Computed values

At the HSE06+D3 level, thiourea (space group Pmc21, No. 26) shows a volume of 10.9 Å³ per atom. At the MACE-MPA-0 (machine-learned potential) level, Mn4C2PSe (space group P-6m2) shows a volume of 11.0 Å³ per atom. At the r²SCAN level, Si3Ge4 (space group C2/m, No. 12) (at 4 GPa) shows a volume of 20.6 Å³ per atom. At the GGA-PBEsol level, GdKTe2 (space group R-3m, No. 166) shows a volume of 34.9 Å³ per atom. As measured, GdKTe2 (R-3m) has a volume of 35.66 Å³/atom (diffraction). At the r²SCAN level, NiPt2CoFe6 (space group P4mm, No. 99) (at 5 GPa) shows a volume of 12.2 Å³ per atom. According to GGA-PBEsol, PbTl2HgBr4 (space group C2/m, No. 12) ((100) biaxial strain, ε = -1%) has a volume of 32.1 Å³ per atom. At the GGA-PBEsol level, Cr3Se4 (space group P-1, No. 2) shows a volume of 17.8 Å³ per atom. At the HSE level, HfCa3Sr3O8 (space group C2/m, No. 12) (+2% strain applied along the [001] axis) shows a volume of 16.1 Å³ per atom.